Calculated properties

At the GW (G0W0 from PBEsol) level, CrAl (space group Pm-3m) (remark: not the ground state) shows a calculated band gap of 0.00 eV.
At the HSE06 level, cubic barium silicide (uniaxial [001] strain of +0.5%) (remark: without LO-TO splitting) shows a highest zone-center phonon frequency of 366 cm-1. As measured, BaSi2 (orthorhombic, Pnma) has a highest zone-centre phonon of 486 cm⁻¹ (film, Raman microscopy).
At the PBEsol level, ZrVAl2 (space group I4/mmm) shows a bulk modulus of 126 GPa.
According to GW (G0W0 from PBEsol), B2 CoFe (space group Pm-3m) has a calculated band gap of 0.00 eV. In the lab, CoFe (phase not stated) shows a band gap of 0 eV (metallic, no gap).
At the HSE06 level, zinc-blende beryllium monoxide ((110) plane strained biaxially by -1%) shows a calculated band gap of 8.67 eV. Experimentally, unstrained BeO (P63mc) has a band gap of 10.6 eV.
At the HSE06 level, PtAl6 (space group C2/m) shows an elastic Debye temperature of 376.8 K.
At the HSE06 level, CuBOSe (space group Cc) shows a calculated smallest direct gap of 2.686 eV.
According to HSE06, MgNa2SnSSe3 (space group Cm) has a mean electron effective mass of 0.28 m_e.
According to vdW-DF2, Rb2Ra2SO2 (space group C2/m) has a formation energy of -1.95 eV/atom.
At the HISS level, ordered Mg0.2Cd0.4Hg0.4Se (space group I-4m2) (ε = -3.6% along [110], all other strain components zero) shows a calculated band gap of 1.31 eV.
According to rVV10, ZrWS2Te2 (space group P3m1) has a volume of 24.5 Å³/atom.
At the HSE06 level, CdTiSO6 (space group P312) shows a lowest optical phonon at the zone centre (negative if imaginary) of 93.76 cm⁻¹.
According to PBEsol, ordered Hg0.5Zn0.5SnSb2 (space group I-4) (under +4.5% shear between [110] and [001]) has an energy relative to the unstrained cell of 5.284 meV/atom and a shear stress of 1.173 GPa.
According to MS1, Ti2RuZn (space group P4/mmm) has a volume of 14.8 Å³/atom.
According to PBEsol, FeCuP (space group P4/nmm) has a density of states within about 0.2 eV of the Fermi level of 0.475 states/eV per atom, a shear modulus (Hill average) of 51.44 GPa, a Young's modulus (Hill average) of 141.3 GPa, an elastic constant C11 of 293.3 GPa, an elastic constant C12 of 108.2 GPa and an elastic constant C13 of 131.4 GPa.
According to PBEsol, ordered In0.2Al0.8P (space group R3m) has a hole mass (harmonic mean over directions) of 0.361 m_e, a shear modulus (Hill average) of 42.30 GPa, a Young's modulus (Hill average) of 108.3 GPa, an elastic constant C11 of 146.6 GPa and an elastic constant C12 of 53.95 GPa.